Simulation summary

PBEsol predicts that the (11-20) surface plane of trigonal V2SnO6 (#162) (9.7 Å thick film) has a D(E) averaged from about 0.2 eV below to about 0.2 eV above E_F of 0.225 states/eV per atom, a spin polarisation in the vicinity of the Fermi level of 49.36 % and a max. atomic spin moment m_s of 0.576 Bohr magnetons.
CAM-B3LYP predicts that CuInTe2 (Fdd2) has a theoretical E_gap of 3.4 eV. In the lab, CuInTe2 (I-42d) shows a band gap of 1.0 eV.
vdW-DF3-opt1 predicts that the (001) surface plane of monoclinic Ta6Nb5 (#12) (18.5 Å thick film) has a D(E) averaged from about 0.2 eV below to about 0.2 eV above E_F of 1.386 states/eV per atom.
HSE06 gives As substituting for Si (next to 2 C) in Si4C (I41/amd) (1 in 40) an energy of substitution of 1.0 eV.
MS-PBEl gives a (100)-oriented film of Ta4Rh5 (~8 Å thick ({110} of the parent cubic lattice)) a D(E) averaged from about 0.2 eV below to about 0.2 eV above E_F of 0.836 states/eV per atom.
r2SCAN gives a (11-20) film of SrLaZn2Si2 (about 8 Å thick (on the ordered crystal's own axes), with Ce for the outermost La) (remark: doubtful: the cells may be in different spin or electronic states, so their differences needn't come from the stated change) a D(E) averaged from about 0.2 eV below to about 0.2 eV above E_F of 0.526 states/eV per atom.
LDA predicts that a Mo atom occupying a Ta lattice site (MoTa) in tetragonal TiTaIr2 (#123) (1/8 substitution) (remark: doubtful: it includes the strain energy of another functional's geometry) has an energy of substitution of 0.7 eV.
PET-OMat-S+D3(BJ) (machine-learned potential) predicts that neutral antisite Pt on the Sn sublattice (PtSn) (site 2 of 2) in trigonal Sn4PtS10 (#164) (45-atom supercell, elemental reference states) has a formation energy of 0.0 eV.
PBEsol predicts that trigonal Hf3NbAl2 (#164) has a formation energy per atom of -0.3 eV/atom.
optB88-vdW predicts that a neutral S vacancy (VS) (site 1 of 2) in α-BaCu2S2 (40-atom supercell, elemental reference states) (remark: doubtful: it includes the strain energy of another functional's geometry) has a formation energy of 3.6 eV.
PET-OMAD-S (machine-learned potential) predicts that the (110) surface plane of tetragonal AgCu5Zn4 (#123) (8.3 Å thick film) (remark: doubtful: the cells may differ in a second way, such as a distortion that only some of them made, so their differences needn't come from the stated change) has a specific surface energy of 1.3 J m⁻².
WC gives a neutral La vacancy in CsLaCdTe3 (Cmcm) (36-atom cell, from the pure elements) (remark: doubtful: it includes the strain energy of another functional's geometry) a formation energy of 6.6 eV.
r2SCAN+SOC gives a Sn atom occupying an In lattice site (SnIn) (site 3 of 4) in tetragonal LaY2In9 (#123) (1/18 substitution) a D(E) averaged from about 0.4 eV below to about 0.4 eV above E_F of 0.427 states/eV per atom.
PBEsol predicts that a Cd atom occupying a Mg lattice site (CdMg) in monoclinic MgRh3B (#5) (1/6 substitution) has a D(E) averaged from about 0.4 eV below to about 0.4 eV above E_F of 0.652 states/eV per atom.
PBEsol predicts that the (110) surface plane of cubic TiNiZnIn (#216) (8.7 Å thick film) has a specific surface energy of 1.3 J m⁻².
HSE12s predicts that the (100) surface plane of monoclinic Mg2B (#12) (10.8 Å thick film) has a theoretical E_gap of 0.0 eV.
r2SCAN gives a Ga atom occupying a Si lattice site (Ga_Si) in monoclinic V2Si2O7 (#12) (1/6 substitution) an energy of substitution of 2.8 eV.
PBEsol gives Ge substituting for Pt in Pt3Al (Pm-3m) (1 in 24) an energy of substitution of -0.5 eV.
r2SCAN predicts that a neutral C interstitial in Mo7Ag (P4/mmm) (32-atom cell) has a D(E) averaged from about 0.4 eV below to about 0.4 eV above E_F of 0.743 states/eV per atom.
r2SCAN predicts that triclinic Fe2Co4Ni3Pd (#1) has a D(E) averaged from about 0.4 eV below to about 0.4 eV above E_F of 0.874 states/eV per atom, a spin polarisation in the vicinity of the Fermi level of -70.80 % and a max. atomic spin moment m_s of 2.890 Bohr magnetons.
PBEsol gives Ta2NbIn2S6 (C2) a lattice parameter along the a axis of 9.948 Å, a unit-cell parameter b of 5.743 Å and a unit cell dimension c of 8.534 Å.
r2SCAN+SOC predicts that tetragonal TaMo3 (#129) has a D(E) averaged from about 0.4 eV below to about 0.4 eV above E_F of 0.437 states/eV per atom.
HSE12 gives wurtzite BeO (P63mc) a theoretical largest energy gap near the Fermi level of 10.17 eV and a theoretical E_LUMO − E_HOMO of 10.17 eV. Experimentally, it has a band gap of 10.6 eV (wurtzite).
PBEsol gives tetragonal SrZrPd2 (#123) a lowest Γ-point phonon frequency excluding acoustic modes (imaginary reported as negative) of 66.13 1/cm.
r2SCAN+D3(BJ)-ATM gives a Bi atom occupying a S lattice site (BiS) (5-fold site) in orthorhombic BaLaAgS3 (#63) (1/18 substitution) a net μ_spin per cell of 1 Bohr magnetons and a max. atomic spin moment m_s of 0.309 Bohr magnetons.
PBEsol gives a Hg atom occupying an Al lattice site (HgAl) (site 1 of 2) in monoclinic SrAl4O7 (strontium dialuminate) (#15) (1/16 substitution) a net μ_spin per cell of 1 Bohr magnetons and a max. atomic spin moment m_s of 0.176 Bohr magnetons.
r2SCAN predicts that a sheet of Mo2S3Te (remark: doubtful) has a conduction band minimum below the vacuum level of 4.7 eV.
PBEsol+D3(BJ) gives In2GaP2As (I-4m2) (remark: doubtful: it includes the strain energy of another functional's geometry) a formation energy per atom of -0.2 eV/atom.
r2SCAN+rVV10 gives neutral antisite Al on the Ni sublattice (AlNi) in tetragonal NbMoNi2Al4 (#115) (32 atoms per supercell) a D(E) averaged from about 0.4 eV below to about 0.4 eV above E_F of 0.741 states/eV per atom.
r2SCAN+D3(BJ)-ATM+SOC predicts that a neutral P-on-Rh antisite in LaRhPF (P4/nmm) (32-atom cell, from the pure elements) (remark: doubtful: it includes the strain energy of another functional's geometry) has a formation energy of 2.7 eV.
LDA gives the (101) surface plane of tetragonal CaNi4Sn2 (#140) (13.6 Å thick film) a D(E) averaged from about 0.2 eV below to about 0.2 eV above E_F of 0.679 states/eV per atom.
PBEsol gives a neutral Sr vacancy (VSr) (9-fold site) in tetragonal Sr8PtBi5 (#82) (28-atom supercell, elemental reference states) (remark: doubtful: a reported test of magnetic order or of stability may not show what is said of it) a formation energy of 2.5 eV.